With r2SCAN meta-GGA, we obtain for LaPbAlSnO<sub>6</sub> [F-43m] a hole mass (harmonic mean over directions) of 1.163 m_e.

With DFT (PBEsol), we obtain for ordered Mg<sub>0.75</sub>Zn<sub>0.25</sub>O [C2/m] (remark: without LO-TO splitting) a top optical phonon of 550 cm-1.

Calculations on Ge2HfTiO6 [Amm2] with DFT (PBEsol) yield a hole mass (harmonic mean over directions) of 0.731 m_e.

With DFT-LDA, we obtain for ordered NiGe<sub>0.5</sub>Si<sub>0.5</sub> [P2<sub>1</sub>] (-2.4% (001) biaxial strain) a density of states within about 0.2 eV of the Fermi level of 0.375 states/eV per atom.

With DFT (PBEsol), we obtain for B3 BeS (+1.5% [001] uniaxial strain) a volume of 14.3 Å³/atom.

When BAsO4 (I-4) is measured, the volume is 11.26 Å³/atom (diffraction). With MACE-MPA-0 (machine-learned potential), we obtain for cristobalite-type BAsO<sub>4</sub> [I-4] a volume of 12.3 Å³/atom.

Calculations on Sr<sub>2</sub>ZrSnO<sub>6</sub> [I4/m] with mBJ yield a mean electron mass of 0.53 m_e.

Calculations on ordered Ge<sub>0.25</sub>Si<sub>0.75</sub>O<sub>2</sub> [C2] (at 12 gigapascals) with DFT (PBEsol) yield a lowest optical phonon at the zone centre (negative if imaginary) of 86.05 cm⁻¹.

With DFT (PBE), we obtain for ordered Mg<sub>0.5</sub>Hg<sub>0.5</sub>Se [P3m1] a density of 5.514 g/cm³, a mean distance to the nearest neighbour of 2.636 Å, a lattice constant a of 4.350 Å, a lattice constant c of 7.037 Å and a mean distance from the Hg site to its 4 nearest neighbours of 2.696 Å.

With TASK, we obtain for NaMnBi [P4/nmm] (-0.75% (110) biaxial strain) a net moment of 0.00 μB/atom.

Measurements on MgGeO3 (R-3) find a volume of 9.67 Å³/atom (diffraction). With rigid-ion Morse (force field), we obtain for ilmenite-type MgGeO<sub>3</sub> [R-3] a volume of 9.9 Å³/atom.

With MACE-MPA-0 (machine-learned potential), we obtain for ScGa2AlO6 [Cm] (+0.75% biaxial strain in the (100) plane) an energy relative to the unstrained cell of 0.813 meV/atom and a mean in-plane stress, positive in tension of 1.560 GPa.